Formula & Symmetry & Case & Functional & Remark & Result & experiment \\
\hline
calcite CCaO₃ & - & - & AM05 & - & calculated electronic band gap 5.1 eV & - \\
orthorhombic Br₃CsPb & - & - & r2SCAN+rVV10, corrected for spin-orbit coupling & - & calculated minimum direct band gap 1.24 eV & - \\
berthierite (FeS₄Sb₂) & Pnma, #62 & - & r2SCAN+rVV10 & - & heat of formation -0.4 eV per atom & formation enthalpy -256.2 kJ/mol (298.15 K, critical compilation of equilibrium and calorimetric data) \\
BaMnO₃ & P6₃mc, #186 & - & r2SCAN0 & - & calculated electronic band gap 5.1 eV & - \\
cotunnite-type Cl₂Sn & Pnma, #62 & - & r²SCAN & - & cell length a 8.043 angstrom; unit-cell parameter b 4.296 angstrom; c lattice constant 9.655 angstrom & a = 7.793, b = 4.43, c = 9.207 Å (diffraction, on the paper's own axes) \\
MnP-type IrSi & Pnma, #62 & - & PBE & - & heat of formation -0.7 eV per atom & formation enthalpy -128 kJ/mol (298 K) \\
calomel (ClHg) & - & - & r2SCAN+D3 & - & heat of formation -0.7 eV per atom & formation enthalpy -264.2 kJ/mol for Hg2Cl2 (298 K) \\
ferroelectric LiNbO₃ & - & - & r²SCAN & - & ε(0) 34 & static permittivity 28 (single crystal, along polar axis) \\
wakefieldite (O₄VY) & - & - & vdW-DF3-opt2 & - & heat of formation -3.2 eV per atom & - \\
orthorhombic CoP & - & - & rVV10 & - & heat of formation -0.5 eV per atom & formation enthalpy -30 kcal/mol (orthorhombic, 298 K) \\
GaS₉SbTb₄ & Aea2, #41 & - & revPBE & - & cell length a 13.681 angstrom; unit-cell parameter b 14.072 angstrom; c lattice constant 14.415 angstrom & a = 13.53, b = 13.85, c = 14.05 Å (293 K, diffraction, on the paper's own axes) \\
zinc-blende AlAs & F-43m & - & RPBE & - & bulk modulus B 64 GPa & bulk modulus 77 GPa (zincblende) \\
SrIn2As2 & P63/mmc & - & r2SCAN+rVV10, at 300 K with vibrations & - & mean atomic volume 28 A^3/atom & - \\
layered CoLiO₂ & R-3m, #166 & - & rev-vdW-DF2 & - & cell length a 2.833 angstrom; c lattice constant 13.895 angstrom & a = 2.817, c = 14.045 Å (layered rhombohedral) \\
H4B2O4 & P21/c & - & SCAN & - & heat of formation -1.4 eV per atom & H4B2O4 (phase not stated): formation enthalpy -1410 kJ/mol (single crystal, 298.15 K, solution reaction calorimetry) \\
LaNiC2 & Amm2 & - & rev-vdW-DF2 & - & cell length a 3.964 angstrom; unit-cell parameter b 4.550 angstrom; c lattice constant 6.117 angstrom & a = 3.957, b = 4.561, c = 6.199 Å (orthorhombic CeNiC2 type, 300 K, neutron powder diffraction, on the paper's own axes) \\
Bi₂CdS₄ & C2/m, #12 & - & BLYP & - & calculated electronic band gap 1.5 eV & - \\
rock-salt NV & - & - & r²SCAN & - & mean atomic volume 9 A^3/atom & volume 8.82 Å³/atom (293 K, diffraction) \\
NaIn(TeO3)2 & Pbca & - & PBE+D3 & - & cell length a 8.192 angstrom; unit-cell parameter b 13.693 angstrom; c lattice constant 10.760 angstrom & a = 8.265, b = 13.568, c = 10.673 Å (298 K, diffraction, on the paper's own axes) \\
BaY2ZnO5 & Pnma & - & HSE06+D3 & of the electrons alone, at long wavelengths & RI 1.99; linear birefringence 0.0166 & - \\
Cs₂HgSe₈Sn₃ & P2₁2₁2₁, #19 & structure relaxed with r2SCAN+rVV10 & G0W0@r2SCAN, plus r2SCAN's shift by spin-orbit coupling & - & calculated electronic band gap 2.2 eV & band gap 1.96 eV (orthorhombic) \\
α-NiS & P63/mmc & - & HSE06 & - & heat of formation -0.8 eV per atom & formation enthalpy -92.8 kJ/mol, or -0.481 eV/atom (NiAs type, 298 K) \\
tetragonal FeTe & P4/nmm, #129 & - & r2SCANh & - & mean atomic volume 27 A^3/atom & FeTe (P63/mmc): volume 17.67 Å³/atom (diffraction) \\
AlB2-type B₂Sc & - & - & vdW-DF3-opt2 & - & c33 382 GPa; c44 190 GPa; c66 227 GPa & - \\